Simulation summary

Crystal	Space group	Case	experimental value	Functional	Remark	ω$_{max}$(Γ) [cm⁻¹]
ordered Sc$_{0.5}$In$_{0.5}$N	P4/mmm, #123	-1% [110] uniaxial strain	-	PET-MAD-S 1.6 (machine-learned potential)	without LO-TO splitting	513
PbI$_{2}$	-	freestanding sheet, in-plane strain: +2%, biaxial	-	DFT (PBEsol)	without LO-TO splitting	118
KScO$_{2}$	R-3m, #166	-0.8% equibiaxial strain in (0001)	-	DFT (PBE)	without LO-TO splitting	515
Ag$_{2}$In$_{2}$IClBr$_{2}$	P4mm, #99	-	-	DFT (PBE)	without LO-TO splitting	140
RbI$_{3}$	I4/mmm, #139	-	-	DFT (PBEsol)	without LO-TO splitting	131
Ag3Br2I	P-6m2	-	-	SevenNet-0 (machine-learned potential)	without LO-TO splitting	121
rutile GeO2	P42/mnm	-3% biaxial strain in the (001) plane, other dimensions held	unstrained GeO2 (rutile-type, P42/mnm): highest zone-centre phonon = 873 cm⁻¹ (300 K, micro-Raman spectroscopy)	DFT (PBE)	without LO-TO splitting	864
Zn3SSe2	I-4m2	-3% uniaxial strain along [001]	-	Stillinger-Weber (force field)	without LO-TO splitting	437